Calculated properties

Within revPBE, NiAs-type NiTe is found to have a computed E_gap of 0.00 eV. K4Na2MnCl8 [I4/mmm] was studied in hybrid DFT (HSE06), where its computed E_gap equals 4.83 eV. Hf4CN3 [Pm-3m] was studied in WC, where its computed E_gap equals 0.00 eV. Within rev-vdW-DF2, a (11-20)-oriented ordered Ge0.25Si0.75 surface [R3m] (H-terminated 7.8 Å slab) is found to have a computed E_gap of 1.21 eV. wurtzite MgS was studied in DFT-LDA, where its computed E_gap equals 3.36 eV. An isolated sheet of ordered W0.5Mo0.5S2 [Pmmn] (2-layer slab) was studied in DFT-LDA, where its computed E_gap equals 1.18 eV. When W0.5Mo0.5S2 (alloy, P63/mmc) is measured, the band gap is 2.2 eV (1 layer, 300 K, scanning tunnelling spectroscopy). a (100)-oriented RbLiS surface [P4/nmm] (13.1 Å thick) was studied in HSE06@PBE, where its computed E_gap equals 3.21 eV. a (11-20)-oriented CuPt-ordered In0.5Ga0.5Sb surface [R3m] (9.1 Å thick) was studied in DFT (PBE), where its computed E_gap equals 0.62 eV. Measurements on bulk In0.5Ga0.5Sb (alloy, F-43m) find a band gap of 0.43 eV. An isolated sheet of ordered GaSe0.5S0.5 [P3m1] (4-layer slab) was studied in r2SCAN+D4, where its computed E_gap equals 1.83 eV. Within DFT (PBEsol), TiTaSi2 [Immm] is found to have a computed E_gap of 0.00 eV. Within optB88-vdW, a (100)-oriented TaWN2 surface [Imm2] (7.2 Å thick) is found to have a computed E_gap of 0.00 eV. Within hybrid DFT (HSE06), HfSi3O8 [C2] is found to have a computed E_gap of 6.79 eV. cubic AlAs was studied in GW (G0W0 from PBE), where its computed E_gap equals 1.94 eV. Measurements on it find a band gap of 2.15 eV (300 K). a (11-20)-oriented MgZnNF surface [P-6m2] (7.0 Å thick) was studied in HSEsol, where its computed E_gap equals 2.50 eV. a (11-20)-oriented ordered Si0.5Ge0.25Sn0.25 surface [R3m] (H-terminated 8.2 Å slab) was studied in DFT (PBEsol), where its computed E_gap equals 1.12 eV. TiVWNbO8 [Pmmm] was studied in DFT (PBEsol), where its computed E_gap equals 0.00 eV. ordered Zr0.25Hf0.75O2 [C222] was studied in hybrid DFT (HSE06), where its computed E_gap equals 5.87 eV. Within DFT-LDA, ordered In0.4Ga0.4Al0.2As [Cm] is found to have a computed E_gap of 0.32 eV. The (100) surface of TiNbO4 [Cmmm] (13.2 Å film) was studied in DFT (PBE), where its computed E_gap equals 0.00 eV. Within DFT (PBE), a (001) thin film of NiH (~9 Å thick, outermost Ni replaced by Co) is found to have a computed E_gap of 0.00 eV. The (100) surface of MnP-type WP [Pnma] (8.6 Å film) was studied in DFT (PBEsol), where its computed E_gap equals 0.00 eV. Experimentally, bulk WP (B31, Pnma) has a band gap of 0 eV (a metal, no gap). a (001)-oriented VW2Si6 surface [Immm] (9.5 Å thick) was studied in DFT (PBEsol), where its computed E_gap equals 0.00 eV. Within HSE06@PBE, a (0001)-oriented α-Ga2O3 surface (6.7 Å thick) is found to have a computed E_gap of 4.87 eV. Experiment gives bulk Ga2O3 (α, corundum, R-3c) a band gap of 5.1 eV. ordered Sn0.25Si0.5Ge0.25O2 [Pmmm] was studied in hybrid DFT (HSE06), where its computed E_gap equals 4.26 eV.